Simulation summary

crystal	symmetry	experimental value	theory	result
hexagonal pentatitanium trisilicide(10-12)	-	Ti5Si3 (P63/mcm): work function 3.71 eV	r2SCAN	work function 4.08 eV
perovskite potassium magnesium hydride	-	volume 13.04 Å³/atom (diffraction)	r2SCAN	volume 12.7 Å³/atom
CdHfO3	Pnma	-	DD-r2SCANH with spin-orbit coupling	theoretical band gap 4.87 eV
Al2MgSiN4	#121	-	diffusion Monte Carlo on cohesion (with LDA's fixed nodes, against r2SCAN)	correction by diffusion Monte Carlo to the cohesive energy 0.02 eV per atom